Computed values

SnGe6Pb (Pm, #6), (100) biaxial strain, ε = +2% by PBE → density of states within about 0.2 eV of the Fermi level 0.123 states/eV per atom, energy relative to the unstrained cell 6.752 meV/atom, mean in-plane stress, positive in tension 1.988 GPa
MgZnSnGeO6 (R3, #146), at 6 GPa by HSE06@PBE → computed band gap 4.40 eV
LiZnN (P4/nmm, #129) by PBE → density 4.539 g/cm³, mean distance to the nearest neighbour 2.169 Å; vs measured: LiZnN (antifluorite type, F-43m): density = 4.61 g/cm³
Ba2AlTaO6 (Fm-3m, #225) by PBEsol (remark: without LO-TO splitting) → top optical phonon 782 cm-1
Ru3Si2 (P-6m2, #187) by LDA → volume 14.2 Å³/atom
Sr2SnS4 (Ama2, #40), (010) biaxial strain, ε = -2.4% by mBJ → mean electron mass 1.04 m_e
orthorhombic perovskite YGaO3 by PBEsol (remark: without LO-TO splitting) → top optical phonon 650 cm-1
Y2GeO5 (C2/c, #15), (100) biaxial strain, ε = -1.2% by PBEsol → energy relative to the unstrained cell 1.719 meV/atom, mean in-plane stress, positive in tension -1.378 GPa
GeZrO3 (P4mm, #99) by HSE06@PBE → computed band gap 2.39 eV
Mn2Rh2SbIn3 (Pm, #6), same cell size and shape as Mn2Rh2SbBi3 by PBE → density of states within about 0.4 eV of the Fermi level 0.714 states/eV per atom, largest spin moment on one atom 3.815 μB
super-tetragonal BiFeO3 by PBE (remark: not the ground state) → energy of formation -1.19 eV/atom
Ni (Fm-3m, #225) by PBEsol → net moment 0.65 μB/atom; vs measured: saturation moment per atom = 0.616 μB (extrapolated to 0 K)
Ta3NiSi4 (Pm) by PBEsol → density of states within about 0.2 eV of the Fermi level 0.437 states/eV per atom
Ag2Cu3NiSn2 (Amm2, #38), (001) biaxial strain, ε = +2% by PBE → density of states within about 0.2 eV of the Fermi level 0.412 states/eV per atom
Ta2O5 (Cmmm, #65), at 5 GPa by PET-MAD-S 1.6 (machine-learned potential) → lowest optical phonon at the zone centre (negative if imaginary) -35.29 cm⁻¹
Zr2Pt2SSe7 (P3m1, #156) by optB86b-vdW → density of states within about 0.4 eV of the Fermi level 0.195 states/eV per atom
In2Ga2S2TeSe (P3, #143) by PBE+D3(BJ) → density 4.971 g/cm³, mean distance to the nearest neighbour 2.543 Å, lattice constant a 6.716 Å, lattice constant c 16.41 Å
LaLuO3 (P3m1, #156) by rSCAN (remark: doubtful: it includes the strain energy of another functional's geometry) → energy of formation -3.82 eV/atom
Rb2PdC2 (P-3m1, #164), biaxially strained by +1.5% in the (0001) plane, cell otherwise fixed by PBE → energy relative to the unstrained cell 1.528 meV/atom, mean in-plane stress, positive in tension 0.667 GPa
Ga5Sb4As (R3m, #160) by PBE+D3(BJ) (remark: doubtful) → density of states within about 0.2 eV of the Fermi level 0.027 states/eV per atom
Ni8PI (P-4, #81) by PBE (remark: doubtful) → density of states within about 0.2 eV of the Fermi level 0.751 states/eV per atom
Sn3S2Se4 (R3, #146), at 1 GPa by HSE06@PBE → computed smallest direct gap 1.468 eV
HgSnS2 (R3m) by rev-vdW-DF2 → volume 28.0 Å³/atom
In2GaN3 (P3m1, #156) by PBEsol → volume 14.1 Å³/atom
BaSrZr2O6 (Cmcm), -0.8% biaxial strain in the (001) plane by rigid-ion Morse (force field) → volume 14.3 Å³/atom
gamma-Si3N4 (Fd-3m) by HSE06@PBE → computed band gap 4.66 eV; vs measured: band gap = 4.8 eV (cubic spinel, powder, soft X-ray absorption and emission spectroscopy)
4H-Ge (P63/mmc), +3% biaxial strain in the (0001) plane by PBEsol → volume 24.1 Å³/atom; vs measured: unstrained Ge (Fd-3m): volume = 22.63 Å³/atom (diffraction)
GaAl2P3 (Cmc21, #36), Cmc21 site ordering, fraction of unlike pairs = 33% by r2SCAN (remark: doubtful: it includes the strain energy of another functional's geometry) → energy of formation -0.66 eV/atom
Sn2Pb3Si3 (P3m1, #156) by PBEsol → volume 30.6 Å³/atom
Hf4S7Se (R3m) by PBE → elastic Debye temperature 252.3 K
Bi5FeTi3O15 (Cm, #8) by PBE+U → volume 13.6 Å³/atom
AlBiFe2O6 (R3, #146) by r2SCAN → computed band gap 1.31 eV